First-principles data

[SevenNet-l3i5 (machine-learned potential)] Mg2Y3Ga intermetallic (P-3m1): ΔH_f = -0.29 eV/atom
[r2SCAN+D3(BJ)] C2H5O3Re (P21/c), external pressure of 1.5 GPa (remark: doubtful): average electron effective mass = 4.09 mₑ
[AM05] WCuNi6 intermetallic (P4/mmm): density of states within about 0.2 eV of the Fermi energy = 0.762 states/eV per atom
[r2SCAN+D3(BJ)] NbMo3Se7Te (P3m1): cell volume per atom = 21.4 Å^3/atom
[MS2] BaSrRhH5 (Imm2): cell volume per atom = 14.9 Å^3/atom
[DFT (r2SCAN)] IrCo2PdGa4 intermetallic (C2/m), C2/m-ordered: density ρ = 10.93 g cm⁻³, mean distance to the closest neighbouring atom = 2.564 Å, lattice constant a = 7.301 Å, lattice parameter b = 12.62 Å, lattice constant c = 7.302 Å, lattice angle β of the conventional cell = 109.7 degrees
[DFT-LDA] BaPb3 intermetallic (R-3m): calculated band-gap energy = 0.00 eV [expt.: band gap = 0 eV (a metal, no gap)]
[rVV10] C6H4BCl3N2Se (C2/m), external pressure of 1.5 GPa: cell volume per atom = 13.0 Å^3/atom [expt.: C6H4BCl3N2Se (C2/m) at ambient pressure: volume = 14.43 Å³/atom (296 K, diffraction)]
[DFT (PBEsol)] lanthanum iridium germanide (La4Ir3Ge) (Pmm2): cell volume per atom = 23.9 Å^3/atom
[DFT (r2SCAN)] Na2SrMnP2O8 (P-3m1) (remark: doubtful): directional harmonic mean hole mass ⟨1/m_h*⟩⁻¹ = 3.436 mₑ
[PET-OMAD-S (machine-learned potential)] strontium gold antimonide (Sr4Au3Sb) (I4/mmm), (001) in-plane biaxial strain of -1%: energy relative to the unstrained structure = 1.379 meV/atom, average in-plane stress (tensile positive) = -0.793 GPa
[DFT (PBEsol)] plutonium iridium boride (PuIr3B2) (P6/mmm), (0001) in-plane biaxial strain of +2.4% (remark: without LO-TO splitting): highest phonon wavenumber at q = 0 (without LO–TO splitting) = 644 cm^-1
[MACE-MPA-0 (machine-learned potential)] Nb8Rh (I4/mmm): elastic modulus C44 = 22.37 GPa, Poisson's ratio (Voigt–Reuss–Hill average) = 0.408, isotropic aggregate V_P = 5.331 km s⁻¹, transverse acoustic velocity v_T in polycrystalline form = 2.105 km s⁻¹, θ_D from the mean sound velocity = 272.8 K
[DFT (r2SCAN)] Co5CuP (P4/mmm): density of states within about 0.2 eV of the Fermi energy = 0.879 states/eV per atom, spin polarisation near the Fermi level = -63.67 %, largest atomic spin magnetic moment = 1.983 μB
[DFT (PBEsol)] gadolinium tin oxide (Gd3SnO) (Pm-3m): lattice constant a = 4.763 Å, density ρ = 9.319 g cm⁻³, mean distance to the closest neighbouring atom = 2.579 Å
[MACE-MPA-0 (machine-learned potential)] AgCu2 intermetallic (Cmcm), +3% shear, axes [100] and [010]: energy relative to the unstrained structure = 1.863 meV/atom, tangential stress = 1.410 GPa
[OFR2] C6H8N2O2 (P21/c), external pressure of 2 GPa: calculated band-gap energy = 2.07 eV
[r2SCAN+D3(BJ)] C12H11Cl3CoN6 (P-1), external pressure of 0.5 GPa: cell volume per atom = 11.3 Å^3/atom [expt.: C12H11Cl3CoN6 (P-1) at ambient pressure: volume = 11.87 Å³/atom (100 K, diffraction)]
[rVV10] C16H4F6P2Te2 (P-1): cell volume per atom = 13.4 Å^3/atom
[DFT (r2SCAN)] B2NSb, two-dimensional crystal, biaxial strain ε_∥ = +0.75%: energy relative to the unstrained structure = 1.171 meV/atom, average in-plane stress σ_2D (+ tensile, − compressive) = 0.801 N/m
[hybrid DFT (HSE06)] MgGeBi2 (P4/mmm): calculated band-gap energy = 0.00 eV
[DFT (r2SCAN)] CSe2 (P42/mnm): average electron effective mass = 1.29 mₑ
[DFT (PBEsol)] C8H6Te2 (P21/c) (remark: doubtful): directional harmonic mean hole mass ⟨1/m_h*⟩⁻¹ = 1.259 mₑ
[hybrid DFT (HSE06)] ordered ScGa2Al0.5In0.5O6 (C2), -1% strain applied along the [100] axis: calculated band-gap energy = 4.48 eV